First-principles data

Calculations on cubic Ni₄SnSiO₈ in No. 216 with HSE06 yield a calculated band gap of 3.39 eV.
With r2SCAN+rVV10, we obtain for a Ge substitutional on As in tetragonal NaMgAsO₄ in No. 82 (1 of 5 replaced) a calculated widest gap near the Fermi level of 4.063 eV and a calculated gap between filled and empty levels of 0.000 eV.
With r2SCAN+D3(BJ), we obtain for triclinic H₆CdI₂C₂N₂O₂ in No. 2 a calculated widest gap near the Fermi level of 3.420 eV and a calculated gap between filled and empty levels of 3.420 eV.
With r2SCAN, we obtain for the (11-20) surface of Mg4Pd2GaAl in P-6m2 (10.9 Å film) a work function of 4.25 eV.
With HSE06, we obtain for a (100)-cut slab of sodium thallium bromide Na₂Tl₃Br₅ (thickness: approx. 13 Å, indexing: ordered cell, substitution: Ag for outermost Tl) an ionization energy of 7.18 eV.
With WC, we obtain for a 2D slab of VPtSe₃Te a density of states within about 0.4 eV of the Fermi level of 0.396 states/eV per atom, a spin polarisation near the Fermi level of 54.66 % and a largest spin moment on one atom of 1.065 μB.
Calculations on hexagonal intermetallic ThIrAl in No. 189 with r2SCAN-L yield a calculated band gap of 0.00 eV.
With BLYP, we obtain for a neutral H interstitial in BaPdSn in P213 (24-atom cell) a density of states within about 0.4 eV of the Fermi level of 0.410 states/eV per atom.
With PET-OMat-S (machine-learned potential), we obtain for an Ag substitutional on Hg in stannite Cu₂HgSiTe₄ in No. 121 (1 of 5 replaced) a substitution energy of -0.06 eV.
With LDA, we obtain for an As substitutional on Te (site 1 of 2) in monoclinic SnPtS₃Te in No. 8 (1 of 4 replaced) a density of states within about 0.4 eV of the Fermi level of 0.233 states/eV per atom.
With HSE06+D3, we obtain for a 2D slab of orthorhombic MoSeTe in No. 58 (number of layers: 1) a mean distance to the nearest neighbour of 2.570 Å, a height between the outermost atoms of 3.731 Å, a lattice constant a of 3.374 Å and a lattice constant b of 5.824 Å.
Calculations on the (100) surface of HfPd2Cu in Pmmn (6.8 Å film) with PBEsol yield a surface energy of 1.78 J/m2.
With HSE06, we obtain for the (110) surface of LaYSc2O6 in Pmn21 (9.3 Å film) an electron affinity of 1.22 eV.
Experiment gives Bi2OS2 (P4/nmm) a = 3.961, c = 13.802 Å (tetragonal layered, CeOBiS2 type, 300 K, synchrotron powder XRD). With rVV10, we obtain for tetragonal Bi₂OS₂ in No. 129 a lattice constant a of 4.009 Å and a lattice constant c of 14.15 Å.
Calculations on the (100) surface plane of monoclinic Zr₂N₂O in No. 12 (15.6 Å thick film) with BLYP (remark: doubtful: it includes the strain energy of another functional's geometry) yield a surface energy of 1.23 J/m2.
Calculations on the (110) surface plane of cubic cesium vanadium chloride CsVCl₆ in No. 216 (17.7 Å thick film) with PBEsol yield an ionization energy of 7.08 eV.
Calculations on Ag substituting for Na in NaHf2N3 in P-3m1 (1 in 4) with r2SCAN+SOC yield a substitution energy of 2.41 eV.
Calculations on neutral antisite Au on the Mg sublattice (next to 2 Au, 4 Mg and 6 Pt) in monoclinic intermetallic Mg₆Pt₅Au in No. 10 (relative to the pure elements, supercell of 24 atoms) with MACE-MPA-0 (machine-learned potential) yield a defect formation energy of 1.29 eV.
Calculations on the (11-20) surface plane of hexagonal tantalum tin selenide TaSnSe₂ in No. 187 (10.2 Å thick film) with r2SCAN yield a surface energy of 0.83 J/m2.
With CHGNet 0.3.0 (machine-learned potential), we obtain for orthorhombic lanthanum iron aluminum oxide LaFe₂AlO₆ in No. 44 (remark: without LO-TO splitting) a top optical phonon of 639 cm-1.
Calculations on a 2D slab of orthorhombic GaSeF in No. 58 (number of layers: 1) with SevenNet-l3i5+D3(BJ) (machine-learned potential) yield an energy of formation of -1.36 eV/atom.
Calculations on a neutral Ca monovacancy (next to 3 Ca, 12 Ni and 1 Y) in monoclinic intermetallic Ca₃YNi₈ in No. 8 (36 atoms per supercell) with LDA (remark: doubtful: the average over energy may be far from the value at the Fermi level itself, and can even change the other way) yield a density of states within about 0.4 eV of the Fermi level of 0.868 states/eV per atom.
With r2SCAN, we obtain for monoclinic palladium silver oxide PdAgO₂ in No. 10 a lattice constant a of 6.204 Å, a lattice constant b of 3.021 Å, a lattice constant c of 6.339 Å, a density of 7.747 g/cm³, a mean distance to the nearest neighbour of 2.047 Å and a β of the conventional cell of 117.3 °.
With v2-sregTM, we obtain for the (001) surface plane of cubic intermetallic Ba₂Au in No. 227 (9.9 Å thick film) a density of states within about 0.2 eV of the Fermi level of 0.990 states/eV per atom.
With r2SCAN, we obtain for a F substitutional on N in rhombohedral strontium magnesium nitride Sr₃MgN in No. 166 (1 of 7 replaced) a substitution energy of -5.31 eV.
Calculations on monoclinic La₁₀N₂O₄Se₇S in No. 8 with r2SCAN yield a mean distance from S to its 3 nearest neighbours of 2.884 Å and a mean distance from Se to its 3 nearest neighbours of 3.076 Å.
Calculations on a Ga substitutional on Zn (next to 3 Au, 4 Pt and 5 Zn) in monoclinic intermetallic Pt₂AuZn₆ in No. 12 (1 of 24 replaced) with HSE06 yield a density of states within about 0.4 eV of the Fermi level of 0.223 states/eV per atom.
Calculations on a neutral Si monovacancy (site 3 of 4) in monoclinic Si₄C in No. 12 (30 atoms per supercell) with GFN1-xTB (tight binding) yield a density of states within about 0.4 eV of the Fermi level of 0.221 states/eV per atom.
Calculations on a Ge substitutional on S in CuAu-type CuInS₂ (1 of 16 replaced) with MS0 (remark: doubtful: it includes the strain energy of another functional's geometry) yield a substitution energy of 2.31 eV.
Calculations on the (110) surface of Pb3S2Br2 in C2/m (8.0 Å film) with HSE06 yield a surface energy of 0.19 J/m2.
Calculations on the (100) surface of CeGaO3 in Pnma (5.5 Å film) with SevenNet-l3i5 (machine-learned potential) yield a surface energy of 0.73 J/m2.
With HISS, we obtain for the (100) surface plane of tetragonal EuHBr in No. 129 (10.1 Å thick film) a calculated band gap of 2.93 eV.